Within PW91, In2SbAlN4 (No. 82) is found to have a cell volume per atom of 15.7 Å3/atom.

Within optB88-vdW, Ge2Sc2Te5 (Cm) is found to have a cell volume per atom of 30.0 Å3/atom.

Within PET-OMat-S (machine-learned potential), CdBeSeTe (Pmm2) is found to have a cell volume per atom of 25.9 Å3/atom.

diamond (C) ((001) biaxial strain, ε = +2%) was studied in PBE+D3(BJ), where its cell volume per atom equals 5.8 Å3/atom. When unstrained C (Fd-3m) is measured, the volume is 5.67 Å³/atom (323 K, diffraction).

CdZnS2 (Pm) was studied in PET-OMat-S (machine-learned potential), where its cell volume per atom equals 23.1 Å3/atom.

Ru11Pt (No. 25) (-0.75% [100] uniaxial strain) was studied in GFN1-xTB (tight binding), where its cell volume per atom equals 14.4 Å3/atom.

Si5GeN8 (No. 6) was studied in PET-OMAD-S (machine-learned potential), where its cell volume per atom equals 10.8 Å3/atom.

Within MEAM (force field), Cu (Fm-3m) (at 10 GPa) is found to have a cell volume per atom of 11.1 Å3/atom. When Cu (Fm-3m) at ambient pressure is measured, the volume is 11.81 Å³/atom (diffraction).

Al4P2AsSb (P-42m) was studied in LDA, where its cell volume per atom equals 22.5 Å3/atom.

CdZn2S3 (No. 156) (-1.2% [1-100] uniaxial strain) was studied in Stillinger-Weber (force field), where its cell volume per atom equals 21.2 Å3/atom.

Within GGA-PBE, PbSnSeTe (R3m) is found to have a cell volume per atom of 31.6 Å3/atom.

Within GGA-PBE, BaYbPI (No. 160) is found to have a cell volume per atom of 34.9 Å3/atom.